{"compound": "TaMnCoAl", "space_group": "#216", "method": "PET-OMat-S+D3(BJ) (machine-learned potential)", "volume [Å³/atom]": 12.7}
{"compound": "Ge4SSe3", "space_group": "Pm", "system": "+2% uniaxial strain along [010]", "method": "r2SCAN+rVV10", "lattice constant a [Å]": 4.435, "lattice constant b [Å]": 3.830, "lattice constant c [Å]": 10.88, "density [g/cm³]": 5.030, "mean distance to the nearest neighbour [Å]": 2.508, "shortest distance from Se to its first shell of neighbours [Å]": 2.549}
{"compound": "Mn3NiAl4", "space_group": "#69", "method": "r2SCAN", "density of states within about 0.4 eV of the Fermi level [states/eV per atom]": 0.472, "spin polarisation near the Fermi level [%]": -21.61, "largest spin moment on one atom [μB]": 3.251, "energy relative to the Pmmm order [meV/atom]": 1.118}
{"compound": "Pt5ZnSi", "space_group": "#123", "method": "r2SCAN+SOC", "remark": "doubtful", "density of states within about 0.2 eV of the Fermi level [states/eV per atom]": 0.581}
{"compound": "VC", "space_group": "P63/mmc", "system": "started as NiAs type", "method": "PBEsol", "volume [Å³/atom]": 9.2, "experiment": "VC (Fm-3m): volume = 9.14 Å³/atom (diffraction)"}
{"compound": "La4AsPTe2", "space_group": "#25", "system": "-3% (001) biaxial strain", "method": "r2SCAN", "density of states within about 0.2 eV of the Fermi level [states/eV per atom]": 0.321, "energy relative to the unstrained cell [meV/atom]": 22.28, "mean in-plane stress, positive in tension [GPa]": -3.967}
{"compound": "TiMo3", "space_group": "#166", "system": "-1.5% (11-20) biaxial strain", "method": "PBEsol", "density of states within about 0.2 eV of the Fermi level [states/eV per atom]": 0.807, "mean Fermi velocity [10⁵ m/s]": 5.281, "energy relative to the unstrained cell [meV/atom]": 8.287, "mean in-plane stress, positive in tension [GPa]": -5.603}
{"compound": "NaSrHgBi", "space_group": "#216", "system": "-4.5% (001) biaxial strain", "method": "HSE06", "computed smallest direct gap [eV]": 0.487, "hole mass (harmonic mean over directions) [m_e]": 0.144, "energy relative to the unstrained cell [meV/atom]": 26.24, "mean in-plane stress, positive in tension [GPa]": -3.056}
{"compound": "BaAu2SiSe4", "space_group": "#23", "method": "optB88-vdW", "hole mass (harmonic mean over directions) [m_e]": 0.420}
{"compound": "Zn4Hg3Se3Te4", "space_group": "#160", "system": "+1% (0001) biaxial strain", "method": "r2SCAN", "lattice constant a [Å]": 4.361, "lattice constant c [Å]": 74.58, "density [g/cm³]": 6.532, "mean distance to the nearest neighbour [Å]": 2.625, "shortest distance from Se to its first shell of neighbours [Å]": 2.459, "longest distance from Se to its first shell of neighbours [Å]": 2.656}
{"compound": "UMn2Sn2", "space_group": "#139", "method": "LDA", "remark": "not the ground state", "magnetic moment [μB/atom]": 1.33}
{"compound": "Ag3AuCd2Ge2S4Se4", "space_group": "#5", "method": "SCAN0", "computed band gap [eV]": 2.28}